First-principles data

## CaCo₄N₄ in I4/m, No. 87
r2SCAN meta-GGA results
maximum on-site magnetic moment: 1.49 μB
saturation magnetisation μ_0M_s: 0.00 T
magnitude of the spin polarization at the Fermi level: 0.00 %
E(lowest non-FM order) − E(FM): -58 meV per magnetic atom

## CdZnSe₂ in I-42d, No. 122
r2SCAN meta-GGA results
formation energy from the elements: -0.80 eV/atom

## MoMnSb₂ in Pnnm, No. 58
r2SCAN+rVV10 results
ρ: 8.35 g/cm^3
signed distance to the hull of all other phases (positive above): 63 meV atom⁻¹
cohesive energy E_c: 3.83 eV/atom
density of states at the Fermi level: 0.08 per eV per atom

## BaCu₅As₃ in Cmcm, No. 63
r2SCAN meta-GGA results
V/N: 17.2 Å^3/atom

## TaNi2Te2 in Pnma, (001) surface, no spin
r2SCAN+rVV10 results
work function φ: 4.46 eV

## GeTaO₄ in Cmcm, No. 63
r2SCAN meta-GGA results
ρ: 6.10 g/cm^3
signed distance to the hull of all other phases (positive above): 49 meV atom⁻¹
cohesive energy E_c: 6.30 eV/atom

## Cr₃Al₂Ge in P-3m1, No. 164
r2SCAN meta-GGA results
shear modulus G: 35 GPa
Young's modulus E: 94 GPa

## Fr₂HgO₂ in R-3m, No. 166
AFQMC on cohesion (with the RPA's size correction) results
auxiliary-field QMC cohesive energy E_coh: 2.53 eV/atom
proportion of the cohesion energy arising from correlation effects: 66 %

## Cr₄InGeC₂ in P6₃/mmc, No. 194, (10-14) face
r2SCAN meta-GGA results
work function φ: 4.25 eV

## Cr₂Ge in Pnma, No. 62
r2SCAN meta-GGA results
V/N: 14.6 Å^3/atom

## Ba₂CrMn₂P₂O₂ in P4/mmm, No. 123
HSE06 hybrid DFT results
theoretical direct gap E_g^dir: 1.22 eV

## Lu2FeCoC2 in P-4m2
r2SCAN meta-GGA results
formation energy from the elements: -0.35 eV/atom

## CsFeO₂ in P2₁, No. 4
r2SCAN meta-GGA results
formation energy from the elements: -1.72 eV/atom

## Ti₂Fe₄GeSb in P4/mmm, No. 123
r2SCAN meta-GGA results
maximum on-site magnetic moment: 1.69 μB
saturation magnetisation μ_0M_s: 0.00 T
magnitude of the spin polarization at the Fermi level: 0.00 %

## BaSrIn₄ in P-6m2, No. 187
the RPA on formation and cohesion (on r2SCAN's orbitals) results
remark: from fcc In
ACFDT-RPA formation energy: -0.53 eV/atom

## KTcO₃ in Pm-3m, No. 221
r2SCAN meta-GGA results
largest hopping integral in the frontier d bands: 0.405 eV
energy spread of the frontier d-orbital levels: 0.00 eV
energy width W of the d bands nearest the Fermi level: 3.88 eV
dimensionality of the strong-hopping network: 3

## Fe₄Rh₃Ir₉ in Pm-3m, No. 221
r2SCAN meta-GGA results
shear modulus G: 157 GPa
Young's modulus E: 398 GPa

## Na9Li4Fe3Zr4Ti4O27 in P321
r2SCAN meta-GGA results
V/N: 11.2 Å^3/atom

## Ca₂OsH₆ in Fm-3m, No. 225
r2SCAN meta-GGA results
theoretical energy band gap: 3.10 eV

## Ti₃Ru₂Ir₃Si₂O₂₀ in Cmmm, No. 65
r2SCAN+U results
ρ: 7.21 g/cm^3
signed distance to the hull of all other phases (positive above): 72 meV atom⁻¹
density of states at the Fermi level: 0.17 per eV per atom

## Mn₂Au₂Te in Cmcm, No. 63
r2SCAN+rVV10 results
V/N: 21.6 Å^3/atom

## Bi in R-3c
DFT (PBEsol) results
shear modulus G: 14 GPa
Young's modulus E: 37 GPa
experimental value: Bi (rhombohedral, R-3m): shear modulus = 12.5 GPa, Young's modulus = 32 GPa

## MgMn₂B₄ in Immm, No. 71, (011) face
r2SCAN meta-GGA results
work function φ: 5.03 eV

## orthorhombic-I ZrO₂ in Pbca, No. 61
r2SCAN meta-GGA results
V/N: 11.3 Å^3/atom
experimental value: ZrO2 (P21/c): volume = 11.73 Å³/atom (298 K, diffraction)

## Mg₃NiO₄ in Pm-3m, No. 221
r2SCAN meta-GGA results
formation energy from the elements: -2.54 eV/atom

## FeCoIrPt in P4mm, No. 99
r2SCAN meta-GGA results
V/N: 13.3 Å^3/atom

## SrMo₂O₇ in P1, No. 1
r2SCAN meta-GGA results
V/N: 14.3 Å^3/atom

## Cs₉MgI₁₁ in P6₃, No. 173
diffusion Monte Carlo on cohesion (with LDA's fixed nodes, against r2SCAN) results
ΔE_coh (DMC − DFT): 0.12 eV/atom

## TaFe₃ in I-42d, No. 122
r2SCAN with spin-orbit coupling in second variation results
orbital moment m_L of the most magnetic atom calculated with r²SCAN: 0.057 μB

## NaSbF₆ in P2₁/c, No. 14
HSE06 hybrid DFT results
theoretical energy band gap: 7.79 eV

## Cs₂PtGe₃ in P6₃/mcm, No. 193, no spin
r2SCAN meta-GGA results
formation energy from the elements: -0.31 eV/atom

## YVO4 in Cmc21
r2SCAN meta-GGA results
net magnetization: 0.00 μB per atom